Relaxed structures from a DFT study of 2H-MoSe2 (P63/mmc) with Sb on 1% of the Se sites (3.2×10²⁰ cm⁻³); bulk layered crystal, periodic array of neutral dopants, at the undoped r2SCAN+rVV10 lattice

They can include metastable forms, forms that only their symmetry keeps from distorting, and reference structures, such as a clean host or a free molecule. Many lattices were held, and may come from another functional.

A doped cell (50 Mo, 1 Sb and 99 Se atoms), relaxed in r2SCAN+rVV10 on the undoped crystal's lattice:
150
Lattice="0 0 -13.0926 8.2634 -14.3126 0 -16.5267 0 0" pbc="T T T"
Se -6.611 -13.358 -11.485
Se -3.303 -13.359 -11.482
Se 0 -13.359 -11.48
Se 3.303 -13.359 -11.482
Se 6.611 -13.358 -11.485
Se -8.263 -10.497 -11.485
Se -4.956 -10.495 -11.484
Se -1.652 -10.496 -11.48
Se 1.652 -10.496 -11.48
Se 4.956 -10.495 -11.484
Se -9.916 -7.631 -11.482
Se -6.61 -7.631 -11.482
Se -3.305 -7.633 -11.48
Se 0 -7.633 -11.479
Se 3.305 -7.633 -11.48
Se -11.568 -4.77 -11.48
Se -8.263 -4.77 -11.48
Se -4.959 -4.77 -11.48
Se -1.653 -4.771 -11.48
Se 1.653 -4.771 -11.48
Se -13.219 -1.91 -11.482
Se -9.915 -1.909 -11.48
Se -6.611 -1.909 -11.48
Se -3.307 -1.91 -11.482
Se 0 -1.911 -11.484
Mo -8.263 -12.404 -9.821
Mo -4.956 -12.404 -9.825
Mo -1.652 -12.405 -9.82
Mo 1.652 -12.405 -9.82
Mo 4.956 -12.404 -9.825
Mo -9.918 -9.54 -9.825
Mo -6.609 -9.54 -9.825
Mo -3.305 -9.541 -9.821
Mo 0 -9.542 -9.82
Mo 3.305 -9.541 -9.821
Mo -11.569 -6.679 -9.82
Mo -8.263 -6.679 -9.82
Mo -4.958 -6.679 -9.82
Mo -1.653 -6.679 -9.82
Mo 1.653 -6.679 -9.82
Mo -13.221 -3.817 -9.82
Mo -9.916 -3.817 -9.819
Mo -6.611 -3.817 -9.819
Mo -3.306 -3.817 -9.82
Mo 0 -3.817 -9.821
Mo -14.874 -0.956 -9.825
Mo -11.568 -0.954 -9.82
Mo -8.263 -0.954 -9.819
Mo -4.958 -0.954 -9.82
Mo -1.653 -0.956 -9.825
Se -6.607 -13.36 -8.168
Se -3.306 -13.358 -8.162
Se 0 -13.359 -8.16
Se 3.306 -13.358 -8.162
Se 6.607 -13.36 -8.168
Se -8.263 -10.492 -8.168
Se -4.958 -10.496 -8.164
Se -1.653 -10.496 -8.161
Se 1.653 -10.496 -8.161
Se 4.958 -10.496 -8.164
Se -9.916 -7.634 -8.162
Se -6.611 -7.634 -8.162
Se -3.306 -7.634 -8.161
Se 0 -7.633 -8.16
Se 3.306 -7.634 -8.161
Se -11.569 -4.771 -8.16
Se -8.263 -4.771 -8.159
Se -4.958 -4.771 -8.16
Se -1.653 -4.77 -8.161
Se 1.653 -4.77 -8.161
Se -13.222 -1.908 -8.162
Se -9.916 -1.908 -8.159
Se -6.611 -1.908 -8.159
Se -3.305 -1.908 -8.162
Se 0 -1.909 -8.164
Sb -8.263 -12.404 -5.192
Se -4.952 -12.402 -4.929
Se -1.652 -12.403 -4.93
Se 1.652 -12.403 -4.93
Se 4.952 -12.402 -4.929
Se -9.921 -9.538 -4.929
Se -6.606 -9.538 -4.929
Se -3.299 -9.538 -4.933
Se 0 -9.54 -4.934
Se 3.299 -9.538 -4.933
Se -11.57 -6.68 -4.93
Se -8.263 -6.682 -4.925
Se -4.956 -6.68 -4.93
Se -1.651 -6.68 -4.934
Se 1.651 -6.68 -4.934
Se -13.222 -3.818 -4.93
Se -9.917 -3.817 -4.929
Se -6.61 -3.817 -4.929
Se -3.304 -3.818 -4.93
Se 0 -3.824 -4.933
Se -14.873 -0.96 -4.929
Se -11.572 -0.953 -4.925
Se -8.263 -0.953 -4.929
Se -4.955 -0.953 -4.925
Se -1.654 -0.96 -4.929
Mo -6.585 -13.373 -3.264
Mo -3.298 -13.355 -3.266
Mo 0 -13.356 -3.272
Mo 3.298 -13.355 -3.266
Mo 6.585 -13.373 -3.264
Mo -8.263 -10.467 -3.264
Mo -4.946 -10.489 -3.274
Mo -1.649 -10.493 -3.273
Mo 1.649 -10.493 -3.273
Mo 4.946 -10.489 -3.274
Mo -9.922 -7.629 -3.266
Mo -6.604 -7.629 -3.266
Mo -3.301 -7.632 -3.273
Mo 0 -7.633 -3.274
Mo 3.301 -7.632 -3.273
Mo -11.571 -4.772 -3.272
Mo -8.263 -4.771 -3.271
Mo -4.956 -4.772 -3.272
Mo -1.652 -4.776 -3.273
Mo 1.652 -4.776 -3.273
Mo -13.221 -1.916 -3.266
Mo -9.916 -1.908 -3.271
Mo -6.61 -1.908 -3.271
Mo -3.306 -1.916 -3.266
Mo 0 -1.922 -3.274
Se -8.263 -12.404 -1.652
Se -4.947 -12.393 -1.608
Se -1.648 -12.4 -1.611
Se 1.648 -12.4 -1.611
Se 4.947 -12.393 -1.608
Se -9.931 -9.537 -1.608
Se -6.595 -9.537 -1.608
Se -3.3 -9.538 -1.613
Se 0 -9.539 -1.613
Se 3.3 -9.538 -1.613
Se -11.574 -6.677 -1.611
Se -8.263 -6.679 -1.611
Se -4.952 -6.677 -1.611
Se -1.65 -6.681 -1.613
Se 1.65 -6.681 -1.613
Se -13.223 -3.822 -1.611
Se -9.917 -3.817 -1.613
Se -6.61 -3.817 -1.613
Se -3.304 -3.822 -1.611
Se 0 -3.823 -1.613
Se -14.878 -0.97 -1.608
Se -11.568 -0.954 -1.611
Se -8.263 -0.953 -1.613
Se -4.958 -0.954 -1.611
Se -1.649 -0.97 -1.608
